DFT results

Eu2O2(SO4) [C2/c] | revPBE+D3 | mean atomic volume: 12.6 Å^3/atom; vs measured: volume = 12.36 Å³/atom (diffraction)
orthorhombic Ag₈S₆Si | BLYP (remark: it relaxed far from the starting structure) | mean atomic volume: 22.7 Å^3/atom; vs measured: volume = 19.59 Å³/atom (diffraction)
Cs3Cu2I5 [Pnma] | SCAN | mean atomic volume: 43.0 Å^3/atom; vs measured: volume = 42.61 Å³/atom (diffraction)
α-Bi₂O₃ | vdW-DF3-opt2 | mean atomic volume: 16.5 Å^3/atom; vs measured: volume = 16.47 Å³/atom (diffraction)
Al₃Pt₂ [P-3m1] | DFT-r2SCAN | mean atomic volume: 15.9 Å^3/atom
triclinic CuO₄W [P-1] | PBEsol, at 300 K with vibrations, on the crystal relaxed again in that | mean atomic volume: 11.2 Å^3/atom; vs measured: volume = 11.02 Å³/atom (diffraction)
Ni2TiIn [Fm-3m] | r2SCANh | mean atomic volume: 13.8 Å^3/atom
Au₂Tm [I4/mmm] | optB88-vdW | mean atomic volume: 20.4 Å^3/atom; vs measured: volume = 19.69 Å³/atom (diffraction)
Ti2CS [P63/mmc] | DFT-r2SCAN | mean atomic volume: 12.5 Å^3/atom; vs measured: volume = 12.49 Å³/atom (diffraction)
FeBr2 [P-3m1] | DFT-PBEsol | mean atomic volume: 24.2 Å^3/atom; vs measured: volume = 25.63 Å³/atom (293 K, diffraction)
CsAg5Te3 [P42/mnm] | HSE06+D3 | mean atomic volume: 25.7 Å^3/atom; vs measured: volume = 27.51 Å³/atom (diffraction)
orthorhombic GdO₃Sc | revPBE+D3 | mean atomic volume: 12.5 Å^3/atom; vs measured: volume = 12.47 Å³/atom (diffraction)
calcite CCaO₃ [R-3c] | RPBE | mean atomic volume: 13.3 Å^3/atom; vs measured: volume = 12.25 Å³/atom (295 K, diffraction)
NbCo3 [P63mc] | BEEF-vdW | mean atomic volume: 12.6 Å^3/atom
marcasite-type RuSb₂ [Pnnm] | r2SCAN+D3 | mean atomic volume: 21.2 Å^3/atom; vs measured: volume = 21.05 Å³/atom (diffraction)
V5Ge3 [I4/mcm] | PET-OMat (a learned potential that was trained on PBE), at its own relaxed structure and not DFT's | mean atomic volume: 13.9 Å^3/atom; vs measured: V5Ge3 (P63/mcm): volume = 14.23 Å³/atom (diffraction)
Si₂Th₃ [P4/mbm] | DFT-HSE06 | mean atomic volume: 25.8 Å^3/atom; vs measured: volume = 25.50 Å³/atom (diffraction)
K₂O₂ [Cmce] | SCAN | mean atomic volume: 18.6 Å^3/atom; vs measured: volume = 19.10 Å³/atom (diffraction)
sulvanite-type Cu₃NbS₄ | HSEsol | mean atomic volume: 20.5 Å^3/atom; vs measured: volume = 20.80 Å³/atom (294 K, diffraction)
Br₅Nb [P-1] | r2SCAN+D4 | mean atomic volume: 31.8 Å^3/atom; vs measured: volume = 30.28 Å³/atom (215 K, diffraction)
Rb4Ge(P2Se6)2 [Pca21] | DFT-PBE | mean atomic volume: 33.5 Å^3/atom; vs measured: volume = 30.18 Å³/atom (293 K, diffraction)
rhombohedral BiI₃ | B3LYP (remark: it relaxed far from the starting structure) | mean atomic volume: 80.0 Å^3/atom; vs measured: volume = 42.23 Å³/atom (diffraction)
gray As [R-3m] | DFT-r2SCAN (remark: it relaxed far from the starting structure) | mean atomic volume: 28.4 Å^3/atom; vs measured: volume = 21.53 Å³/atom (diffraction)
δ′-Al₃Li [Pm-3m] | SCAN | mean atomic volume: 15.9 Å^3/atom